DFT results

Hf_{Ti} (next to 12 Mn and 4 Ti) in GaMn8Ti3 [P3m1, trigonal] (site fraction 1/9) was studied in r2SCAN+rVV10+SOC, where its substitution energy equals 0.18 eV.
Within PBEsol, BaO6Ru2Sr [P63/mmc, hexagonal] is found to have a volume per atom of 12.8 Å³ per atom.
Neutral V_{Ti} (site 1 of 3) in N7Nb2Ta2Ti3 [Cm, monoclinic] (cell size N_atoms = 42) was studied in r2SCAN, where its mean outward NN displacement Δr around the defect equals 0.149 Å and its largest host-atom relaxation distance equals 0.186 Å.
A neutral Sc interstitial in MgYSc2O [P4/mmm] (30-atom cell) was studied in r2SCAN, where its largest host-atom relaxation distance equals 1.154 Å.
Within r2SCAN+SOC, neutral V_{Ti} in C4NbTaTi2 [Pmmm, orthorhombic] (cell size N_atoms = 32) is found to have a DOS within ~0.4 eV of EF of 0.243 states/eV per atom.
The (001) surface of CaCo4In6 [I-42m] (14.3 Å film) was studied in HISS, where its DOS within ~0.2 eV of EF equals 0.360 states/eV per atom, its spin polarization near EF equals 12.38 % and its largest local spin magnetic moment μ_spin equals 1.932 μB.
A neutral O interstitial in WMo3C2 [P2] (24-atom cell) was studied in HSE06, where its DOS within ~0.4 eV of EF equals 0.451 states/eV per atom.
an Al3Ni4Zn(110) slab [P4/mmm, tetragonal] (slab thickness = 8.1 Å) was studied in AM05, where its computed band gap Eg equals 0.00 eV.
Within HSE06, B4CoFe2La2Pt [C222, orthorhombic] is found to have a volume per atom of 14.0 Å³ per atom.
an AuFeLa3(010) slab [C2/m, monoclinic] (slab thickness = 3.8 Å) was studied in WC, where its workfunction equals 1.48 eV.
Al4Fe3 [I4/mmm, tetragonal] was studied in PBEsol, where its unit-cell edge length a equals 2.972 Å, its unit-cell edge length c equals 19.65 Å, its crystal density equals 5.271 g/cc, its mean nearest-neighbor separation equals 2.457 Å and its shortest nearest-neighbor distance equals 2.450 Å.
Within LDA, BiIn2Sb3Te9 [P1, triclinic] is found to have a DOS within ~0.4 eV of EF of 0.311 states/eV per atom.
Ga_{Hg} (site 1 of 3) in CdHg6SeTe6 [Imm2, orthorhombic] (site fraction 1/12) was studied in r2SCAN+SOC (remark: doubtful: it includes the strain energy of another functional's geometry), where its substitution energy equals 0.22 eV.
Within r2SCAN, an Al2AsIn2Sb3(010) slab [P1, triclinic] (slab thickness = 6.6 Å) is found to have a VBM depth below vacuum of 5.02 eV.
Within HSE06, In_{Cd} in CdS4Yb2 [I41/amd, tetragonal] (site fraction 1/4) is found to have a DOS within ~0.4 eV of EF of 0.558 states/eV per atom.
a CoSc2Si2(100) slab [P4/mbm, tetragonal] (slab thickness = 6.1 Å) was studied in r2SCAN+rVV10, where its workfunction equals 3.47 eV.
Within HISS, Mo2Nb3TaW6 [Immm, orthorhombic] is found to have a DOS within ~0.4 eV of EF of 0.408 states/eV per atom and a formation energy referenced to the Immm phases of NbW2Mo and NbW2Ta of -3.078 meV per atom.
a MoN2Zr(10-10) slab [P31m, trigonal] (slab thickness = 15.1 Å) was studied in HISS (remark: doubtful: it includes the strain energy of another functional's geometry), where its surface energy equals 3.31 J m⁻².
Within MGGAC, Ag3Al2Co2 [P-1, triclinic] is found to have a DOS within ~0.4 eV of EF of 0.551 states/eV per atom.
Within HSE06, an Ir2Si(001) slab [Pnma, orthorhombic] (slab thickness = 3.8 Å) (remark: doubtful) is found to have a computed band gap Eg of 0.25 eV.
Sr2CaGa2Ge2 [Immm] was studied in HSE06, where its DOS within ~0.2 eV of EF equals 0.230 states/eV per atom.
a GaKSe2(001) slab [C2/c, monoclinic] (slab thickness = 16.1 Å) was studied in PBEsol, where its computed Eg (direct) equals 2.420 eV.
Si substituting for As in SrPd2SnAs [Cmme] (1 in 6) was studied in r2SCAN, where its DOS within ~0.4 eV of EF equals 0.459 states/eV per atom.
Nb3ScTa5 [Imm2, orthorhombic] was studied in PBEsol, where its DOS within ~0.4 eV of EF equals 1.351 states/eV per atom and its formation energy referenced to the I4/mmm phases of ScNb8 and ScTa8 equals -6.415 meV per atom.
Neutral V_{In} (4-fold site) in Ba2Ga4In3Zn [P-4m2, tetragonal] (30-atom host supercell, chemical potentials taken from the elemental phases) was studied in PBEsol, where its formation enthalpy equals 1.18 eV.
Within r2SCANh, Al substituting for Ge (site 2 of 2) in Ge2Bi2Te5 [R3m] (1 in 8) (remark: doubtful: the k-mesh, or the interpolation on it, may be too coarse) is found to have a computed largest eigenvalue gap in the neighborhood of the Fermi level of 0.206 eV and a computed HOMO-LUMO energy gap ΔEHL of 0.206 eV.
Cl6K2Mn [Fm-3m, cubic] was studied in PBEsol (remark: doubtful), where its directionally averaged hole effective mass (harmonic mean) equals 1.341 m0.
Within r2SCAN, C2NZr3 [C2/m, monoclinic] is found to have a volume per atom of 12.8 Å³ per atom.
In_{Cr} in CrN2W [Cm, monoclinic] (site fraction 1/8) was studied in PBEsol, where its unit-cell edge length a equals 4.965 Å, its cell parameter along the b axis equals 2.881 Å, its unit-cell edge length c equals 5.597 Å, its average distance from the dopant site to its 6 nearest neighbors equals 2.201 Å and its atomic volume change ΔΩ/Ω0 equals 3.301 %.
AlMoNbV [Ama2, orthorhombic] was studied in PET-OMAD-S (machine-learned potential), where its bulk elastic modulus equals 170 GPa.
A neutral O vacancy (next to 2 Fe) in Ba2FeTaO6 [P4/mmm] (30-atom cell) was studied in r2SCAN (remark: not the ground state), where its mean outward NN displacement Δr around the defect equals 0.106 Å and its largest host-atom relaxation distance equals 0.148 Å.
Within HSE06, PdSe2 [P21/c, monoclinic] is found to have a computed largest eigenvalue gap in the neighborhood of the Fermi level of 0.584 eV and a computed HOMO-LUMO energy gap ΔEHL of 0.584 eV. In the lab, PdSe2 (layered pentagonal, Pbca) shows a band gap of 0.49 eV (300 K, photoconductor spectral response).